K2NiO2 (I4/mmm): theory against experiment

Lattice constant a. Calculations give 4.017 Å with DFT-PBE, 3.918 Å with DFT-PBEsol and 3.96 Å with DFT-HSE06. Experiment gives 3.953 Å (diffraction) and 3.953 Å.

Volume. Calculations give 19.72 Å³/atom with SevenNet-0+D3(BJ) (machine-learned potential), 19.64 Å³/atom with DFT-r2SCAN, 20.7 Å³/atom with SevenNet-l3i5 (machine-learned potential), 19.67 Å³/atom with r2SCAN+U, 20.19 Å³/atom with DFT-HSE06, 20.67 Å³/atom with DFT-PBE, 18.07 Å³/atom with LDA+U, 20.58 Å³/atom with PET-OMat-S (machine-learned potential), 19.39 Å³/atom with DFT-PBEsol, 21.33 Å³/atom with MACE-MPA-0 (machine-learned potential), 20.19 Å³/atom with PW91, 19.18 Å³/atom with r2SCAN+rVV10 and 20.48 Å³/atom with PBE+U. In the lab it is 20.06 Å³/atom (diffraction).

Lattice constant c. Calculations give 12.8 Å with DFT-PBE, 12.88 Å with DFT-HSE06 and 12.63 Å with DFT-PBEsol. Measurements give 12.853 Å and 12.838 Å (diffraction).